| formula | symmetry | case | functional | result | measured |
|---|---|---|---|---|---|
| titanium monosulphide | P-6m2 | - | PBE | ΔH_f -1.48 eV/atom | TiS (P63/mmc): formation enthalpy -65 kcal/mol, or -1.41 eV/atom (298 K) |
| β-quartz germanium(IV) oxide | P6_222 | - | CHGNet 0.3.0 (machine-learned potential) | atomic volume 16.8 Å^3/atom | GeO2 (P42/mnm): volume 9.22 Å³/atom (diffraction) |
| CuAgN | P-6m2 | - | PET-OMAD-S (machine-learned potential) | energy relative to the P63/mmc phase -178.7 meV per atom | - |
| GaInP2 | P3m1 | biaxially strained by +0.8% in the (0001) plane | PBE+D3 | theoretical minimum direct band gap 0.466 eV | unstrained Ga0.5In0.5P (alloy, F-43m): band gap 1.9 eV (298 K, direct, random alloy (disordered Ga/In)) |